Simulation summary

compound & space group & case & experiment & method & remark & result \\
\hline
chalcopyrite magnesium silicon phosphide & - & - & band gap = 2.03 eV (chalcopyrite) & HSE06@PBE & - & computed electronic band gap 2.03 eV \\
HfZr$_{2}$Nb$_{2}$O$_{10}$ & R$\bar{3}$m & - & - & vdW-DF-C09 & doubtful & DOS within ~0.4 eV of E$_{F}$ 0.518 states/eV per atom \\
HfZrN$_{2}$ & P$\bar{6}$m2 & -3.6% equibiaxial strain in (0001) & - & rSCAN & - & DOS within ~0.2 eV of E$_{F}$ 0.282 states/eV per atom \\
NiCuIn & P3m1 & - & - & PBE & - & unit cell dimension a 4.225 angstrom; unit cell dimension c 2.858 angstrom; crystal density 8.908 g/cm^3; ⟨d$_{NN}$⟩ 2.555 angstrom \\
BaPb$_{2}$As$_{2}$O$_{8}$ & P1 & - & - & PBE0@PBE & - & computed electronic band gap 5.41 eV \\
Cu2PbO2 & C2/c & +2.25% shear strain between [100] and [010] & unstrained Cu2PbO2 (C2/c): band gap = 1.7 eV (powder, optical measurement) & PW91 & - & computed lowest direct band-gap energy E$_{dir}$ 0.830 eV \\
Al$_{3}$As$_{2}$Sb & I$\bar{4}$m2 & - & - & PBEsol & without LO-TO splitting & highest optical phonon frequency at Γ 365 cm⁻¹ \\
Cu$_{2}$MgSnS$_{4}$ (copper magnesium tin sulfide) & I$\bar{4}$ & +1% equibiaxial strain in (001) & - & PBE & - & strain component in the direction normal to (001) -1.272 % \\
BaSrTi$_{2}$O$_{6}$ (BST50) & Amm2 & +1% equibiaxial strain in (010) & BaSrTi2O6 (alloy, Pm-3m): smallest direct gap = 3.96 eV (film, optical transmittance) & HSE06 & - & computed lowest direct band-gap energy E$_{dir}$ 3.844 eV \\
CdHgSeTe & P3m1 & - & - & PBE+D3(BJ) & - & E$_{f}$ -0.29 eV atom⁻¹ \\
GaTe (gallium telluride) & - & 2D form & - & PBEsol & - & E$_{f}$ -0.30 eV atom⁻¹ \\
Ta$_{3}$WSi$_{2}$ & C2 & - & - & LDA & - & DOS within ~0.4 eV of E$_{F}$ 0.650 states/eV per atom \\
Y$_{6}$ScGaN$_{8}$ & C2/m & uniaxially strained by +1.5% along [010] & - & PBEsol & - & E(ε) − E(0) 2.412 meV atom⁻¹; σ$_{uniaxial}$ (tensile > 0) 3.929 GPa \\
YScGaN3 & Cm & - & - & PET-OMAD-S (machine-learned potential) & - & B$_{0}$ 168 GPa \\
Hf$_{3}$ZrO$_{8}$ & I$\bar{4}$2m & - & - & PBE & - & conduction-band effective mass 0.88 m_e \\
RuGe & Pm$\bar{3}$m & - & - & PBE & - & polycrystalline longitudinal sound velocity 5.427 km/s; transverse elastic wave velocity in the polycrystal 2.579 km/s; elastic-constant Debye temperature T$_{D}$ 358.4 K \\
BaSnSO$_{6}$ & F$\bar{4}$3m & - & - & MACE-MPA-0 (machine-learned potential) & - & B$_{0}$ 120 GPa \\
PtSi (platinum silicide) & P2$_{1}$3 & - & PtSi (Pnma): volume = 14.79 Å³/atom (diffraction) & PBEsol & - & volume per atom 14.8 Å³ per atom \\
LiCu$_{4}$BiO$_{4}$ & C2 & -1% equibiaxial strain in (001) & - & PBEsol & - & unit cell dimension a 7.776 angstrom; b lattice parameter 7.917 angstrom; unit cell dimension c 5.551 angstrom; crystal density 6.792 g/cm^3; ⟨d$_{NN}$⟩ 1.883 angstrom; minimum first-shell coordination distance d$_{min}$ of Li 1.956 angstrom \\
MoSTe & - & 2D form, uniaxial strain ε$_{xx}$ = +1%, x ∥ shortest lattice vector & - & LDA (VWN) & - & reciprocal of the direction-averaged inverse hole effective mass 4.490 m_e \\
LuTlTe$_{2}$ & I4/mcm & - & - & PET-MAD-S 1.6 (machine-learned potential) & - & E$_{f}$ -0.98 eV atom⁻¹ \\
alpha-magnesium sulfate & - & uniaxially strained by -2.25% along [010] & - & WC & - & computed electronic band gap 5.95 eV \\
Ca3BiPO8 & R3m & - & - & PBEsol & - & crystal density 4.589 g/cm^3; ⟨d$_{NN}$⟩ 1.873 angstrom; unit cell dimension a 5.718 angstrom; unit cell dimension c 18.72 angstrom; mean distance between the bismuth site and the 4 closest atoms 1.948 angstrom \\
V$_{6}$Ir$_{7}$Ga$_{8}$Al$_{8}$ & I4mm & - & - & PBE & - & E$_{f}$ -0.46 eV atom⁻¹ \\